First-principles data

When the (110) surface of InGaAlP3 [C2221] (10.6 Å film) is calculated with HSE06@PBE, the theoretical electronic band gap is 1.39 eV.
We ran DFT-r2SCAN on the orthorhombic tantalum pentoxide (110) surface [Cmmm, No. 65] (14.9 Å thin film) and found that its theoretical electronic band gap is 2.71 eV. In experiments on bulk Ta2O5 (phase not stated), the band gap is 4.0 eV.
When the (111) surface of L12 TiPt3 [Pm-3m] (11.3 Å film) is calculated with optB88-vdW, the theoretical electronic band gap is 0.00 eV.
We ran DFT-HSE06 on Ba2SrHf2TiO9 [Cmmm] and found that its theoretical electronic band gap is 4.02 eV.
We ran DFT-r2SCAN on the orthorhombic Ta2AsP (100) surface [Imm2, No. 44] (8.4 Å thin film) and found that its theoretical electronic band gap is 0.00 eV.
When the hexagonal PrH3O3 (0001) surface (3.7 Å thin film) is calculated with DFT-r2SCAN, the theoretical electronic band gap is 0.00 eV.
We ran PBE0@PBE on monoclinic CdHg3Sb4S8Cl4 [Pm, No. 6] and found that its theoretical electronic band gap is 2.68 eV.
When fluorite-type AuGa2 is calculated with DFT-PBE, the theoretical electronic band gap is 0.00 eV. Experiment gives it a band gap of 0 eV (CaF2 type, a metal, no gap).
We ran HSE06@PBE on a sheet of In2SeS [P3m1] (3 layers) and found that its theoretical electronic band gap is 1.52 eV.
When rhombohedral As2FeAlO6 [R3m, No. 160] is calculated with DFT-PBE, the theoretical electronic band gap is 0.85 eV.
When orthorhombic aluminum gallium magnesium oxide (AlGaMgO4) [Imma, No. 74] is calculated with PBE+D3(BJ), the theoretical electronic band gap is 4.04 eV.
When the orthorhombic HZO (100) surface [Pmmn, No. 59] (3.6 Å thin film) is calculated with DFT-PBE, the theoretical electronic band gap is 3.68 eV.
We ran DFT-r2SCAN on the (110) face of orthorhombic PdSn4 intermetallic [Ccce, No. 68] (5.6 Å thin film) and found that its theoretical electronic band gap is 0.00 eV.
When monoclinic hafnium oxide [P21/c, No. 14] is calculated with DFT-HSE06, the theoretical electronic band gap is 5.58 eV. In the lab, it shows a band gap of 5.7 eV (monoclinic).
We ran rev-vdW-DF2 on tetragonal Pb2TeSe [P4/mmm, No. 123] (remark: doubtful: the gap is so narrow that the bands may be crossed or inverted) and found that its theoretical electronic band gap is 0.14 eV. As measured, PbSe0.5Te0.5 (alloy, Fm-3m) has a band gap of 0.3 eV (300 K, optical gap).
When the trigonal Ga2AlSbAs2 (11-20) surface [P3m1, No. 156] (6.2 Å thin film) is calculated with DFT (LDA) (remark: doubtful: the gap is so narrow that the bands may be crossed or inverted), the theoretical electronic band gap is 0.11 eV.
When Ga5AlP6 [Cm] is calculated with HSE06@PBE, the theoretical electronic band gap is 2.24 eV.
We ran HSE06@PBE on monoclinic Cd3TeSSe [Cm, No. 8] and found that its theoretical electronic band gap is 1.23 eV.
We ran HSE06@PBE on the (11-20) surface of HfSiC2 [R3m] (11.5 Å film) and found that its theoretical electronic band gap is 1.20 eV.
We ran RPBE on the rhombohedral Zn5S3Se2 (11-20) surface [R3m, No. 160] (7.9 Å thin film) and found that its theoretical electronic band gap is 2.73 eV.
We ran DFT-HSE06 on YScTaNbO8 [P2] and found that its theoretical electronic band gap is 5.26 eV.
When the trigonal Al2GaP2As (11-20) surface [P3m1, No. 156] (5.9 Å thin film) is calculated with HSE06@PBE, the theoretical electronic band gap is 1.06 eV.
When a sheet of monoclinic WMoSe3Te [C2/m, No. 12] (N = 2 layers) is calculated with HSE06@PBE, the theoretical electronic band gap is 1.40 eV.
We ran HSEsol on trigonal Sn3GeSe8 [P-3m1, No. 164] and found that its theoretical electronic band gap is 0.63 eV.